Calculated properties

When CuCd(SeO₃)₂ [#14] is calculated with revPBE+D3, the energy of formation is -0.74 eV per atom.
We ran AM05 on AgTe [#62] and found that its lattice constant a is 19.708 Å, its lattice constant b is 8.847 Å and its lattice constant c is 4.640 Å. As measured, it has a = 20.1, b = 8.882, c = 4.614 Å (diffraction, on the paper's own axes).
We ran SCAN on Sc2Al [P63/mmc] and found that its spin moment of Sc is 0.33 μB.
When klockmannite CuSe is calculated with HSE06+D3, the volume is 19.2 Å³ per atom. Experiment gives it a volume of 19.31 Å³/atom (diffraction).
We ran MACE-MPA-0 (a learned potential that was trained on PBE), at its own relaxed structure and not DFT's on Pd₂HfIn [#225] and found that its energy of formation is -0.70 eV per atom.
We ran rev-vdW-DF2 on hexagonal YAlO₃ [#194] and found that its calculated least direct gap is 3.97 eV.
When zinc-blende AlN is calculated with HSEsol (remark: without LO-TO splitting), the top optical phonon is 673 cm⁻¹. In the lab, AlN (F-43m) shows a highest zone-centre phonon of 646 cm⁻¹ (film, infrared spectroscopic ellipsometry).
When Ti₂Ga [#194] is calculated with optB86b-vdW, the spin moment of Ti is 0.00 μB.
We ran G0W0 and the Bethe-Salpeter equation, for the lowest exciton, which may be dark or indirect on K₄Ge(P₂S₆)₂ [#15] (geometry optimized at the r²SCAN+rVV10 level) and found that its calculated optical gap is 3.16 eV. When K4Ge(P2S6)2 (monoclinic) is measured, the band gap is 3.0 eV (single crystal).
We ran PBE on B3 BeTe and found that its elastic constant C33 is 96.4 GPa, its elastic constant C44 is 49.4 GPa and its elastic constant C66 is 49.4 GPa.
We ran HSEsol on LiN₃ [#12] and found that its elastic constant C33 is 151 GPa, its elastic constant C44 is 4.7 GPa and its elastic constant C66 is 20.8 GPa.
We ran rVV10 on Cu₄O₃ [#141] and found that its volume is 12.5 Å³ per atom. In experiments on Cu4O3 (I41/amd), the volume is 12.09 Å³/atom (diffraction).